- CHf$_2$Pb in P6$_3$/mmc: r2SCAN a-axis lattice constant 3.370 Å, c-axis length 14.59 Å, volumetric mass density 13.33 g/cm³, ⟨d$_{NN}$⟩ 2.495 Å, shortest bond length from C to its first coordination sphere 2.282 Å, longest C–neighbour distance in the first coordination sphere 2.282 Å; vs measured: a = 3.358 Å (powder)
- PdRb$_2$S$_2$ in Immm: r2SCAN longest S–neighbour distance in the first coordination sphere 2.390 Å